Calculated properties

With r2SCAN+rVV10, we obtain for NaSnSb (P63mc) an atomic volume of 31.2 Å³ per atom.
Calculations on BiScNpO$_6$ (P$\bar{3}$1c) with r²SCAN yield an atomic volume of 14.3 Å³ per atom.
Calculations on MgPd$_5$Pt$_2$ (Pbam) with r²SCAN yield an atomic volume of 15.1 Å³ per atom.
With r²SCAN, we obtain for LaY2Pt (Pnma) an atomic volume of 29.7 Å³ per atom.
Calculations on Na$_3$MgIn$_3$I$_8$ (R$\bar{3}$m) with r2SCAN+rVV10 yield an atomic volume of 38.3 Å³ per atom.
In the lab, Na2TiSi4O11·2H2O (P4212) shows a volume of 12.13 Å³/atom (293 K, diffraction). With r²SCAN, we obtain for JDF-L1 (Na$_2$TiSi$_4$O$_{11}$·2H$_2$O) an atomic volume of 12.0 Å³ per atom.
Calculations on RbKV2Cl8 (R-3) with r2SCAN+U+rVV10 yield an atomic volume of 29.5 Å³ per atom.
Calculations on Sr3Co4Ga4 (I-43m) with r²SCAN yield an atomic volume of 19.9 Å³ per atom.